Calculated properties

At the GLLB-SC level, PbHfBiLiO₆ in F4̄3m (at 9 GPa) shows a calculated smallest direct gap of 3.250 eV.
According to GW (G0W0 from PBEsol), Li₂ClBr in P3m1 (-1% biaxial strain in the (0001) plane) has a calculated smallest direct gap of 7.673 eV.
According to LDA, 2H-copper gallium oxide in P6₃/mmc has a calculated smallest direct gap of 1.945 eV. As measured, CuGaO2 (Pna21) has an optical gap of 1.47 eV (at an unstated temperature, by diffuse reflectance, on a powder).
At the TASK level, 3R-gallium(II) selenide (-3% biaxial strain in the (0001) plane) shows a calculated smallest direct gap of 2.915 eV. Measurements on unstrained GaSe (R3m) find a band gap of 2.01 eV (295 K, photoluminescence peak).
According to GGA-PBEsol, Pb2ZrTiO6 in R3m has a calculated smallest direct gap of 2.740 eV.
At the HSE06@PBE level, BeBrCl in Ima2 (+1% uniaxial strain along [001]) shows a calculated smallest direct gap of 7.039 eV.
According to r²SCAN, GaBN₂ in P3m1 has a calculated smallest direct gap of 3.790 eV.
At the HSE06@PBE level, cesium barium iodide (CsBaI₃) in Pnma (-1.5% uniaxial strain along [001]) shows a calculated smallest direct gap of 4.707 eV.
At the GGA-PBE level, indium gallium phosphide (In₃GaP₄) in Amm2 (+1.5% biaxial strain in the (001) plane, other dimensions held) shows a calculated smallest direct gap of 0.501 eV. In experiments on In0.75Ga0.25P (P63mc), the band gap is 1.6 eV (nanostructure, 10 K, photoluminescence assigned to band-to-band emission).
According to HSE06@PBE, orthorhombic LaInO3 in Pnma (+1.5% uniaxial strain along [010]) has a calculated smallest direct gap of 3.989 eV.
At the GW (G0W0 from PBE) level, indium gallium aluminum nitride (In₂GaAlN₄) in Cm shows a calculated smallest direct gap of 1.349 eV.
At the r²SCAN level, RbBiF4 in R-3m (on the lattice of KBiF4) shows a calculated smallest direct gap of 5.186 eV.
According to HSE, Ga₃LaB₄O₁₂ in R32 (on the lattice of LaSc3B4O12) has a calculated smallest direct gap of 5.093 eV.
At the LDA level, hafnium tin selenide (HfSnSe₄) in P3̄m1 (+0.8% biaxial strain in the (0001) plane) (remark: doubtful: the gap is so narrow that the bands may be crossed or inverted) shows a calculated smallest direct gap of 0.862 eV.
At the TASK level, zirconium tin selenide (ZrSn₃Se₈) in P3̄m1 (+3% uniaxial strain along [1-100]) shows a calculated smallest direct gap of 0.357 eV.
According to HSE06@PBE, wurtzite GaP in P63mc (+1.5% biaxial strain in the (0001) plane) has a calculated smallest direct gap of 1.755 eV. In the lab, GaP (P63mc) shows a band gap of 2.19 eV (nanostructure, film, 10 K, photoluminescence excitation).
According to r²SCAN, magnesium zinc telluride (MgZnTe₂) in P3m1 has a calculated smallest direct gap of 2.006 eV.
According to LDA, Ag2ScAlO4 in P-3m1 has a calculated smallest direct gap of 2.147 eV.
According to HSE, trigonal Se in P3221 (+0.8% biaxial strain in the (10-10) plane) has a calculated smallest direct gap of 1.056 eV. Experimentally, unstrained Se (P3221) has a smallest direct gap of 1.95 eV (at an unstated temperature).
At the r2SCAN+D3(BJ) level, Li₂O (lithia) in Pn3̄m shows a calculated smallest direct gap of 3.807 eV.
At the HSE06@PBE level, GaN (gallium(III) nitride) in P6₃/mmc (at 4.5 GPa) shows a calculated smallest direct gap of 2.785 eV. Measurements on GaN (2H, P63mc) at ambient pressure find a band gap of 3.39 eV (300 K).
According to rev-vdW-DF2, Cd₄SbB₃O₁₀ in Cm (-3% biaxial strain in the (010) plane) has a calculated smallest direct gap of 2.801 eV.
At the PBE+D3 level, InS in C2/m shows a calculated smallest direct gap of 1.458 eV. In experiments on InS (Pnnm), the smallest direct gap is 2.44 eV (single crystal, 300 K, optical measurements).
At the PW91 level, Pb2MgS2Se in P3m1 shows a calculated smallest direct gap of 0.689 eV.
According to GGA-PBEsol, indium aluminum oxide (In₃AlO₆) in R3 (-0.8% biaxial strain in the (0001) plane) has a calculated smallest direct gap of 1.882 eV.
At the HSEsol level, Zn₃S₂Te in I4̄m2 (-4.5% biaxial strain in the (001) plane) shows a calculated smallest direct gap of 1.767 eV.
According to HSE06@PBE, Ga₂MgS₂Se₂ in C2 has a calculated smallest direct gap of 3.234 eV.
At the r2SCAN+D4 level, magnesium zinc oxide (Mg₃Zn₅O₈) in Pm shows a calculated smallest direct gap of 1.990 eV.
According to HSE, beta-sodium disulfide in P6₃/mmc has a calculated smallest direct gap of 2.409 eV.
According to GGA-PBEsol, AlGaBN₃ in P3m1 (at 12 GPa) has a calculated smallest direct gap of 3.705 eV.
According to HSE06@PBE, YTaO₄ (yttrium tantalate) in Cmc2₁ (at 10 GPa) has a calculated smallest direct gap of 5.547 eV. When YTaO4 (C2/c) at ambient pressure is measured, the band gap is 5.0 eV (transmittance).
At the GFN1-xTB (tight binding) level, WSSe in Cm shows a calculated smallest direct gap of 1.630 eV. In experiments on WSSe (alloy, P63/mmc), the optical gap is 1.77 eV (1 layer, micro-photoluminescence peak).